[r2SCAN] HfCaO2F2 (space group R3m): computed minimum direct band gap = 5.101 eV
[SevenNet-0 (machine-learned potential)] WC-type molybdenum monophosphide, (0001) in-plane biaxial strain of -1%: energy relative to the unstrained structure = 2.122 meV per atom, mean in-plane stress σ∥ (positive = tensile) = -2.296 GPa
[PBEsol] ReWV2Zr2 (space group C2/m) (remark: without LO-TO splitting): ω_max(Γ) = 340 1/cm
[HSE06@PBE] Sn2KBr5 (space group I4/mcm), in the KSn2I5 lattice: computed minimum direct band gap = 3.425 eV
[PET-OMAD-S+D3(BJ) (machine-learned potential)] HfGe3O8 (space group C2/m): volume per atom = 10.0 Å^3/atom
[PBE] WPN3 (space group Amm2) (remark: doubtful): average DOS within approximately ±0.2 eV of the Fermi level = 0.100 states/eV per atom
[PBEsol] Nb2CO (space group P-6m2), +4.5% [11-20]/[1-100] shear strain: average DOS within approximately ±0.2 eV of the Fermi level = 0.109 states/eV per atom
[PET-OMAD-S+D3(BJ) (machine-learned potential)] TiAsCl (space group P3m1), (0001) in-plane biaxial strain of +1%: lowest optical phonon frequency at Γ (imaginary shown as negative) = 172.6 1/cm
[PET-OMat-S (machine-learned potential)] NiPtCoMn (space group Pmmm): G_VRH = 96.57 GPa, isotropic Young's modulus in the Voigt–Reuss–Hill (VRH) scheme = 227.9 GPa
[PBEsol] La4O3S3 (space group P2/m), at 3 GPa: maximum first-shell S–neighbour separation r_max = 2.969 Å, relative change in volume ΔV/V0 = -3.809 %
[GW (G0W0 from PBE)] TiMg4N4 (space group P-43m), in the Mg4ZrN4 lattice: computed bandgap energy = 2.92 eV
[PBEsol] TiTaO4 (space group Cmmm): volume per atom = 11.1 Å^3/atom
[PBE] Bi12Ni4Pr (space group Im-3): volume per atom = 27.2 Å^3/atom
[PBE] RuOS (space group Pmn2_1): volume per atom = 12.4 Å^3/atom
[LDA] rock-salt GeSe (space group Fm-3m): volume per atom = 21.0 Å^3/atom; vs measured: GeSe (Pnma): volume 22.91 Å³/atom (diffraction)
[revPBE] Pt2PdCoGe2Si2 (space group I4mm): average DOS within approximately ±0.2 eV of the Fermi level = 0.228 states/eV per atom
[HSE06@PBE] In2Al3SbAs4 (space group Cm): computed minimum direct band gap = 0.932 eV
[PBEsol] Rb2Mg8YLuSb8 (space group C2/m), +2% biaxial strain in the (001) plane, other dimensions held: hole effective mass (harmonic mean over directions) = 0.194 m0, energy relative to the unstrained structure = 6.629 meV per atom, mean in-plane stress σ∥ (positive = tensile) = 1.766 GPa
[PBE] Co3Pt2Fe3 (space group P-4m2): E_form = -0.10 eV per atom
[rev-vdW-DF2] nickel(II) hexafluorosilicate (NiSiF6) (space group P4/mmm): E_form = -2.39 eV per atom
[PBE] VTi2CN2 (space group C2/m), C2/m-ordered: average DOS within approximately ±0.4 eV of the Fermi level = 0.441 states/eV per atom, total-energy difference E − E(ordered Immm) = -3.656 meV per atom
[PBEsol] W2HfS3Se3, two-dimensional crystal (remark: doubtful): ionization potential (IP) = 5.66 eV
[HSE06@PBE] In3AlO6 (space group R3): computed bandgap energy = 3.07 eV
[MACE-MPA-0 (machine-learned potential)] molybdenum mononitride (MoN) (space group P6_3/mmc), (0001) in-plane biaxial strain of +2%: volume per atom = 10.2 Å^3/atom; vs measured: unstrained MoN (P63mc): volume 10.01 Å³/atom (diffraction)